Calculations on the (111) surface plane of Na₅AsSe₄Br₂ in #38 with r²SCAN+rVV10 (remark: may be polar) yield a surface energy σ of 0.36 J m⁻². Calculations on the (001) surface plane of AgCdInS₃ in #8 with r2SCAN yield a surface energy σ of 0.45 J m⁻². With r2SCAN, we obtain for LaPdSn in #62 a magnetic moment of 0.00 Bohr magnetons per atom. Calculations on khatyrkite (CuAl₂) with phonons alone in r²SCAN, at 300 K yield an electron λ_mfp (300 K, r2SCAN, any SOC correction applied) of 15.6 nm and an intrinsic (phonon-limited) resistivity ρ at 300 K of 5.58 μΩ·cm. As measured, it has a resistivity of 8 μΩ cm (body-centered tetragonal). With r²SCAN+rVV10, we obtain for ordered Bi₂Se₁.₅S₁.₅ in #26 an E_f of -0.43 eV atom⁻¹. Calculations on K₂GeAs₂ in #72 with r²SCAN+rVV10 yield a V/N of 30.2 Å3/atom. Measurements on it find a volume of 30.58 Å³/atom (diffraction). With r²SCANh, of the electrons alone, at long wavelengths, we obtain for Cu2CdSiS4 in I-42m an optical birefringence of 0.010 and a refr. index of 2.490. With HSE06, we obtain for NaAl5Ti2O12 in Pba2 a theoretical Eg^dir of 4.21 eV, a D_calc of 3.64 g/cm³ and a formation energy with respect to competing phases of 33 meV per atom. In the lab, NaAl5Ti2O12 (Pbam) shows a density of 3.6 g/cm³ (single crystal, X-ray density, Weissenberg X-ray diffraction). With r2SCAN, we obtain for CdSiP2 in I-42d an E_f of -0.29 eV atom⁻¹. Experiment gives it a formation enthalpy of -108.8 kJ/mol. With r²SCAN, from the optical spectrum, we obtain for La₃SnTe₂ in #15 a free-carrier plasma frequency ωp of 3.10 eV. Calculations on Zn₂NiTa₂O₈ in #15 with r2SCAN (remark: the magnetic order is undecided) yield a magnetic moment of 0.15 Bohr magnetons per atom. Calculations on the (11-20) surface plane of ordered Ta₁.₅Nb₁.₅Sn in #155 with r2SCAN yield a surface energy σ of 2.15 J m⁻².